{"formula": "NiGe", "sg": "P4/nmm", "xc": "PBEsol", "volume per atom [Å3/atom]": 12.8, "experiment": "NiGe (Pnma): volume 13.40 Å³/atom (diffraction)"}
{"formula": "Ta2Nb2AsBi3", "sg": "Pmm2", "xc": "r2SCAN", "volume per atom [Å3/atom]": 21.6}
{"formula": "Ti8CuAgZn2", "sg": "I4/mmm", "xc": "r2SCAN", "volume per atom [Å3/atom]": 16.1}
{"formula": "rhombohedral strontium metaplumbate", "sg": "R-3, rhombohedral", "xc": "PBEsol", "volume per atom [Å3/atom]": 15.8, "experiment": "SrPbO3 (Pnma): volume 14.54 Å³/atom (diffraction)"}
{"formula": "hexagonal HgP2", "sg": "P63/mmc, hexagonal", "xc": "MACE-MPA-0 (machine-learned potential)", "remark": "doubtful: it relaxed to a cell whose proportions differ from the given one's by over 8%", "volume per atom [Å3/atom]": 25.1}
{"formula": "cubic ordered NiGa0.5Al0.5", "sg": "Fm-3m, cubic", "xc": "r2SCAN", "volume per atom [Å3/atom]": 11.8}
{"formula": "Sr2ZnO3", "sg": "Pnma", "case": "+2% biaxial strain in the (100) plane", "xc": "r2SCAN", "volume per atom [Å3/atom]": 14.9}
{"formula": "hexagonal Zr3Cu3SiGe2", "sg": "P-62m, hexagonal", "xc": "r2SCAN+D3(BJ)", "volume per atom [Å3/atom]": 15.7}
{"formula": "cubic Nb6VPt", "sg": "Pm-3, cubic", "xc": "BLYP", "volume per atom [Å3/atom]": 18.1}
{"formula": "tetragonal Hf2NbGa", "sg": "P4/mmm, tetragonal", "xc": "MS-B86bl", "volume per atom [Å3/atom]": 18.9}
{"formula": "monoclinic bismuth orthotantalate", "sg": "C2, monoclinic", "xc": "PET-OMAD-S (machine-learned potential)", "volume per atom [Å3/atom]": 15.3, "experiment": "BiTaO4 (Pnna): volume 13.72 Å³/atom (diffraction)"}
{"formula": "Ta2O5", "sg": "C2/m", "case": "at 9 GPa", "xc": "MS2", "volume per atom [Å3/atom]": 12.9, "experiment": "Ta2O5 (Pmmm) at ambient pressure: volume 12.73 Å³/atom (diffraction)"}
{"formula": "monoclinic K2Li2Cd2Se3S", "sg": "C2, monoclinic", "xc": "PET-MAD-S 1.6 (machine-learned potential)", "volume per atom [Å3/atom]": 25.3}
{"formula": "monoclinic Pd3PtSn4", "sg": "Pm, monoclinic", "xc": "PET-MAD-S 1.6 (machine-learned potential)", "volume per atom [Å3/atom]": 19.5}
{"formula": "cubic Ta6PtAg", "sg": "Pm-3, cubic", "xc": "PBEsol", "volume per atom [Å3/atom]": 17.1}
{"formula": "cubic gallium sesquioxide", "sg": "Ia-3, cubic", "xc": "PBEsol", "volume per atom [Å3/atom]": 10.0, "experiment": "Ga2O3 (C2/m): volume 10.44 Å³/atom (273 K, diffraction)"}
{"formula": "tetragonal LiBaAgVSe4", "sg": "I-4, tetragonal", "xc": "PBEsol", "volume per atom [Å3/atom]": 25.0}
{"formula": "cubic CaZrF6", "sg": "Fm-3m", "xc": "vdW-DF-cx", "volume per atom [Å3/atom]": 19.6}
{"formula": "monoclinic YScAl2Ge2", "sg": "Pm, monoclinic", "xc": "r2SCAN", "volume per atom [Å3/atom]": 19.1}
{"formula": "monoclinic Au4SnSiBi4", "sg": "Pm, monoclinic", "xc": "r2SCAN", "volume per atom [Å3/atom]": 26.3}
{"formula": "tetragonal Pt2Ag", "sg": "I4/mmm, tetragonal", "xc": "SCAN+rVV10", "volume per atom [Å3/atom]": 15.4}
{"formula": "monoclinic Pd2InF8", "sg": "C2/m, monoclinic", "case": "+1% [010] uniaxial strain", "xc": "LDA", "volume per atom [Å3/atom]": 12.4}
{"formula": "hexagonal Be5Zr", "sg": "P6/mmm, hexagonal", "xc": "MS2", "volume per atom [Å3/atom]": 10.3}
{"formula": "trigonal NaLiCdO2", "sg": "P3m1, trigonal", "xc": "r2SCAN", "volume per atom [Å3/atom]": 12.4}
{"formula": "tetragonal Hf3TiCN2", "sg": "I4mm, tetragonal", "xc": "HSEsol", "volume per atom [Å3/atom]": 12.7}
{"formula": "monoclinic TiTa4Mo", "sg": "C2/m, monoclinic", "xc": "HSE06", "volume per atom [Å3/atom]": 17.5}
{"formula": "tetragonal Mg2YSi2", "sg": "P4/mmm, tetragonal", "xc": "r2SCAN", "volume per atom [Å3/atom]": 20.2}
{"formula": "monoclinic CuSn2", "sg": "C2/m, monoclinic", "xc": "mBEEF", "volume per atom [Å3/atom]": 20.4}
{"formula": "cinnabar-phase cadmium(II) telluride", "case": "+1% [1-100] uniaxial strain", "xc": "PET-MAD-S 1.6+D3(BJ) (machine-learned potential)", "volume per atom [Å3/atom]": 30.8, "experiment": "unstrained CdTe (F-43m): volume 34.01 Å³/atom (diffraction)"}
{"formula": "tetragonal In4GaNAs4", "sg": "I-4, tetragonal", "xc": "PBEsol", "volume per atom [Å3/atom]": 24.0}
{"formula": "tetragonal Ag8Al", "sg": "I4/mmm, tetragonal", "xc": "EAM (force field)", "volume per atom [Å3/atom]": 17.0}
{"formula": "monoclinic VTiCN", "sg": "P2/m, monoclinic", "xc": "HSE06", "volume per atom [Å3/atom]": 9.0}